Computed values

Calculations on CeCo2P2 (I4/mmm, #139) with LDA (remark: doubtful: it includes the strain energy of another functional's geometry) yield a formation energy from the elements of -1.11 eV per atom.
Calculations on SrYZn (P4/nmm) with HSE (remark: doubtful: it includes the strain energy of another functional's geometry) yield a formation energy from the elements of -0.09 eV per atom.
With HSE, we obtain for Pd$_{2}$NiIn$_{4}$ (R$\bar{3}$m) a formation energy from the elements of -0.35 eV per atom.
Calculations on In$_{3}$GaS$_{3}$Se$_{3}$ (R3) with GGA-PBEsol yield a formation energy from the elements of -0.49 eV per atom.
Calculations on Cd2GeSiN4 (I-4) with LDA+SOC (remark: doubtful: it includes the strain energy of another functional's geometry) yield a formation energy from the elements of -0.53 eV per atom.
Calculations on Ta$_{4}$CO$_{3}$ (Pm$\bar{3}$m) with TM yield a formation energy from the elements of -0.95 eV per atom.
Calculations on SbAs$_{3}$O$_{2}$S$_{4}$ (Cm) with LDA (remark: doubtful: it includes the strain energy of another functional's geometry) yield a formation energy from the elements of -0.52 eV per atom.
With r²SCAN, we obtain for Sc$_{6}$In$_{3}$P$_{2}$N (C2/m) a formation energy from the elements of -1.13 eV per atom.
Calculations on SrSi$_{2}$ (P$\bar{3}$m1) with PET-OMat-S (machine-learned potential) yield a formation energy from the elements of -0.36 eV per atom. In experiments on SrSi2 (I41/amd), the formation enthalpy is -120.9 kJ/mol, or -0.4177 eV/atom (298 K, Knudsen effusion mass spectrometry and weight loss).
With rVV10, we obtain for Zn$_{3}$GaAlS$_{6}$ (R3m) a formation energy from the elements of -0.89 eV per atom.
Calculations on Ti$_{4}$CuHg$_{3}$ (I4/mmm) with r²SCAN yield a formation energy from the elements of -0.09 eV per atom.
Calculations on WF$_{5}$ (C2/c) with r2SCAN+rVV10 yield a formation energy from the elements of -2.66 eV per atom. Experiment gives WF5 (C2/m) a formation enthalpy of -2.517 eV/atom (alkaline hydrolysis calorimetry).
With LDA, we obtain for Ga$_{3}$AlAs$_{3}$P (R3m) (remark: doubtful: it includes the strain energy of another functional's geometry) a formation energy from the elements of -0.37 eV per atom.
Calculations on Ga$_{4}$AlP$_{2}$Sb$_{3}$ (R3m) with SevenNet-0 (machine-learned potential) yield a formation energy from the elements of -0.22 eV per atom.
With PET-MAD-S 1.6 (machine-learned potential), we obtain for LaZn (Imma) a formation energy from the elements of -0.28 eV per atom. In experiments on LaZn (Pm-3m), the formation enthalpy is -59.99 kJ/mol, or -0.3109 eV/atom (powder, 298 K, solution calorimetry in liquid tin).
With r²SCAN, we obtain for CoNiAu$_{2}$Sn$_{8}$ (I4/mmm) a formation energy from the elements of -0.02 eV per atom.